{"formula": "2H-MoTe₂", "case": "2D sheet, 3-layer-thick film", "xc": "rev-vdW-DF2", "ionization energy [eV]": 5.0, "measured": "MoTe2 (P63/mmc): ionisation energy 4.9 eV ((0001) face, photoemission)"}
{"formula": "orthorhombic In₃PAs₂", "sg": "#44", "case": "(010) surface, t_film = 6.4 Å", "xc": "PW91", "ionization energy [eV]": 5.0}
{"formula": "MoS₂", "case": "neutral S-on-Mo antisite defect (S_{Mo}) in a sheet, 36-atom simulation cell", "xc": "GGA-PBE", "ionization energy [eV]": 5.5}
{"formula": "trigonal CdZnO₂", "sg": "#156", "case": "(11-20) surface, t_film = 10.1 Å", "xc": "LDA", "ionization energy [eV]": 6.1}
{"formula": "tetragonal ZrO₂", "sg": "#137", "case": "(100) surface, t_film = 5.3 Å", "xc": "HSE06@PBE", "ionization energy [eV]": 5.7}
{"formula": "LiI", "case": "(110) film, about 11 Å thick", "xc": "PBE+D3(BJ)+SOC", "ionization energy [eV]": 5.4}
{"formula": "orthorhombic SnSi₅", "sg": "#44", "case": "(010) surface, 17.8 Å film with H-terminated surfaces", "xc": "r²SCAN", "ionization energy [eV]": 4.4}
{"formula": "tetragonal NaGaTe₂", "sg": "#140", "case": "(101) surface, t_film = 15.5 Å", "xc": "GGA-PBEsol", "ionization energy [eV]": 4.9}
{"formula": "rhombohedral Sb₂Te₃", "sg": "#166", "case": "2D sheet, layer number N = 1", "xc": "HSE", "ionization energy [eV]": 5.1}
{"formula": "zinc blende GaP", "sg": "#216", "case": "(110) surface, t_film = 9.6 Å", "xc": "r²SCAN", "ionization energy [eV]": 5.6, "measured": "ionisation energy 6.01 eV ((110) face)"}
{"formula": "trigonal Sc₃C₂F", "sg": "#164", "case": "(11-20) surface, t_film = 5.0 Å", "xc": "rSCAN", "ionization energy [eV]": 3.6}
{"formula": "antifluorite Li₂Te", "case": "(111) surface, t_film = 11.3 Å", "xc": "GGA-PBEsol", "ionization energy [eV]": 4.5}